Calculated properties

| crystal | space group | case | theory | remark | result | observed |
|---|---|---|---|---|---|---|
| PbAl2HfO6 | P4/mmm | - | GGA-PBE | - | bulk modulus 193 GPa | - |
| GeTiO4 | Pmn21, #31 | - | DFT-LDA | - | crystallographic density D_x 5.282 g cm⁻³; ⟨d_NN⟩ 1.891 Å; a-axis lattice constant 2.892 Å; lattice parameter b 8.964 Å; lattice parameter c 4.476 Å; average distance from the Ti site to its 6 nearest neighbors 1.936 Å | - |
| Nb2RuC | P63/mmc, #194 | - | PET-OMat-S (machine-learned potential) | - | softest optical mode frequency at q = 0 (negative if unstable) 50.65 cm-1 | - |
| TiSi3C4 | Cm, #8 | - | PET-OMAD-S (machine-learned potential) | - | softest optical mode frequency at q = 0 (negative if unstable) 141.4 cm-1 | - |
| wurtzite aluminum nitride | - | -0.5% (0001) biaxial strain | DFT-LDA | - | softest optical mode frequency at q = 0 (negative if unstable) 237.2 cm-1 | - |
| Sc2In3GaN6 | Cm, #8 | +2.4% (001) biaxial strain | GGA-PBEsol | - | d_max from N to its first coordination shell 2.457 Å; out-of-plane strain normal to (001) -1.860 % | - |
| ThCr2Si2-type ScCo2Si2 | - | - | GGA-PBEsol | - | electronic density of states near the Fermi level (within about 0.2 eV) 0.509 states/eV per atom; free-carrier plasma energy averaged over all directions 3.968 eV; ab-plane unscreened plasma frequency 3.396 eV; unscreened plasma frequency along c 4.916 eV; direction-averaged resistivity scaling figure of merit (ρ_0λ) 13.69 10⁻¹⁶ Ω m²; in-plane ρ_0 × λ (⊥ c) 16.63 10⁻¹⁶ Ω m² | - |
| HgCl (mercurous chloride) | Fm-3m, #225 | - | r2SCAN+D3(BJ) | - | ⟨d_NN⟩ 2.951 Å; a-axis lattice constant 5.902 Å; minimum nearest-neighbour distance for Hg 2.951 Å | - |
| fluorite-type MgF2 | Fm-3m | at 16 GPa | PBE0 | - | computed E_g^dir 11.13 eV | MgF2 (P42/mnm) at ambient pressure: band gap = 12.4 eV (reflectance) |
| ZnSiN2 (zinc silicon nitride) | R3m, #160 | -1.5% (10-10) biaxial strain | PET-OMAD-S (machine-learned potential) | - | V/N 10.3 Å^3/atom | - |
| NaFeAsO4 | Pnma, #62 | - | SevenNet-0 (machine-learned potential) | not the ground state | softest optical mode frequency at q = 0 (negative if unstable) 42.43 cm-1 | - |
| TaFe2Al | Fm-3m, #225 | in the CrFe2Al lattice | PET-OMat-S (machine-learned potential) | without LO-TO splitting | highest Γ-point phonon frequency 414 cm-1 | - |
| K2Se (potassium selenide) | Fm-3m, #225 | in the K2Te lattice | GGA-PBE | without LO-TO splitting | highest Γ-point phonon frequency 90 cm-1 | - |
| ordered MnP0.5As0.5 | P-6m2, #187 | - | GGA-PBEsol | - | electronic density of states near the Fermi level (within about 0.2 eV) 0.802 states/eV per atom; mean magnitude of the group velocity on the Fermi surface 3.094 10⁵ m/s; spin polarisation of the electronic states near the Fermi level -19.79 %; maximum atom-resolved spin moment 2.089 μ_B | - |
| Hf2TiMoSi4 | Pmmm, #47 | under 8 GPa pressure | r2SCAN meta-GGA | - | V/N 15.0 Å^3/atom | - |
| ordered Cs0.5Rb0.5Cl4 | Pc, #7 | - | DFT-LDA | doubtful | effective mass of electrons 2.66 mₑ | - |
| Li2SiO3 (lithium metasilicate) | Cmc21, #36 | - | GGA-PBE | - | bulk modulus 74 GPa | - |
| RuNi | R-3m, #166 | - | SevenNet-0 (machine-learned potential) | - | V/N 12.6 Å^3/atom | - |
| CoNiGeSi | Pmc21, #26 | -0.75% uniaxial deformation along [010] | GGA-PBEsol | - | a-axis lattice constant 3.239 Å; lattice parameter b 5.777 Å; lattice parameter c 5.227 Å; crystallographic density D_x 7.413 g cm⁻³; ⟨d_NN⟩ 2.281 Å; shortest Ni nearest-neighbour distance 2.268 Å | - |
| α-NaAlO2 | R-3m | - | DFT-LDA | - | effective mass of electrons 0.39 mₑ | - |
| ZrOS | P-4m2 | - | MACE-MPA-0 (machine-learned potential) | - | softest optical mode frequency at q = 0 (negative if unstable) 64.76 cm-1 | - |
| NbW3S4Se4 | Pm, #6 | -0.75% uniaxial deformation along [010] | PBE+D3(BJ) | - | V/N 18.8 Å^3/atom | - |
| Ag2Cu2OS | Cmm2, #35 | - | GGA-PBE | doubtful | average high-frequency dielectric constant 7.409 | - |
| Mg3S2Se | P-3m1, #164 | -2% (11-20) biaxial strain | DFT-LDA | - | out-of-plane strain normal to (11-20) 1.224 % | - |
| CsReS4 | I41/amd, #141 | - | GGA-PBE | - | E_f -0.61 eV per atom | - |
| AlBN2 | R3m, #160 | +1% (0001) biaxial strain | GGA-PBEsol | - | effective mass of electrons 0.42 mₑ | - |
| Ta2VSi6 | C222, #21 | - | GGA-PBEsol | - | electronic density of states near the Fermi level (within about 0.2 eV) 0.418 states/eV per atom | - |
| Hf2Zr2SnS10 | P-3m1, #164 | - | PBE+D3(BJ) | - | V/N 21.8 Å^3/atom | - |
| rock-salt niobium nitride | - | - | WC | - | electronic density of states near the Fermi level (within about 0.2 eV) 0.436 states/eV per atom; mean magnitude of the group velocity on the Fermi surface 8.936 10⁵ m/s | - |
| Au3AgIn | P3m1, #156 | -2% (0001) biaxial strain | DFT-LDA | - | a-axis lattice constant 4.386 Å; lattice parameter c 5.712 Å; crystallographic density D_x 14.20 g cm⁻³; ⟨d_NN⟩ 2.705 Å; shortest Au nearest-neighbour distance 2.676 Å; d_max from Au to its first coordination shell 3.175 Å | - |
| ScGa2AlO6 | Cm | - | GGA-PBEsol | - | crystallographic density D_x 4.672 g cm⁻³; ⟨d_NN⟩ 1.849 Å; a-axis lattice constant 12.47 Å; lattice parameter b 3.080 Å; lattice parameter c 5.840 Å; β angle of the conventional unit cell 103.0 deg | - |
| ordered CoGe0.5Si0.5 | P21, #4 | - | revPBE | - | electronic density of states near the Fermi level (within about 0.4 eV) 0.442 states/eV per atom | - |